Calculated properties

Compound  Symmetry  Case  Functional  Remark  Result  measured
GaBNAs  P-6m2  +1% biaxial (0001) strain at constant perpendicular cell length  r2SCAN+D3(BJ)  -  energy difference ΔE with respect to the unstrained lattice 5.197 meV per atom; average in-plane stress (tensile positive) 5.161 GPa  -
chalcopyrite CuInS2  I-42d  -  DFT (LDA)  -  E_form -0.59 eV per atom  formation enthalpy = -222 kJ/mol, or -0.574 eV per atom (give or take 0.034, from 902 to 1,110 K, by Knudsen-cell mass spectrometry)
Ti₂SnN  R3m  -  DFT-r2SCAN  -  lattice constant a 3.092 Å; unit-cell parameter c 20.68 Å; crystallographic density D_x 6.645 g/cm³; ⟨d_NN⟩ 2.310 Å  -
ScGaY2N4  Cmmm  -  DFT-PBEsol  -  polycrystalline transverse sound velocity 4.266 km/s; elastic-constant Debye temperature T_D 604.9 K  -
Ba3Y  P-6m2  -  DFT-PBEsol  doubtful  average v_F 1.930 10⁵ m/s  -
Ag₂TeI₄  I4/m  -0.8% isotropic strain within the (100) plane  GFN1-xTB (tight binding)  -  atomic volume 34.8 Å^3/atom  -
Hg₂Zn₃Se₄Te  R3m  under 6 GPa pressure  Stillinger-Weber (force field)  -  atomic volume 24.0 Å^3/atom  -
Sn₄S₂TeSe  Pm  -  rVV10  -  atomic volume 29.0 Å^3/atom  -